GGA-PBEsol gives the (0001) surface of MnCo2 (P-3m1) (11.9 Å film) (remark: doubtful) a workfunction of 4.99 eV.
Experiment gives Y (hcp, P63/mmc) a work function of 3.1 eV (polycrystal). GGA-PBE gives the (10-10) surface of hcp Y (P63/mmc) (6.2 Å film) a workfunction of 3.19 eV.
GGA-PBEsol predicts that the (110) face of BiNbTe4 (No. 74) (11.4 Å thick film) has a workfunction of 4.99 eV.
When PdSe2 (puckered pentagonal layered, Pbca) is measured, the work function is 4.88 eV (film, 20 layers, Kelvin probe force microscopy). GGA-PBEsol predicts that the (010) face of pyrite-type palladium diselenide (6.3 Å thick film) has a workfunction of 5.04 eV.
GGA-PBEsol predicts that the (010) surface of TiNbO4 (Cmmm) (6.8 Å film) has a workfunction of 4.13 eV.
GGA-PBE predicts that the (10-10) face of W2AlN (No. 194) (9.8 Å thick film) has a workfunction of 4.43 eV.
r²SCAN predicts that the (110) face of TiTaC (No. 74) (6.5 Å thick film) has a workfunction of 3.96 eV.
r²SCAN gives the (11-20) surface of NbTaC (P3m1) (6.3 Å film) a workfunction of 3.45 eV.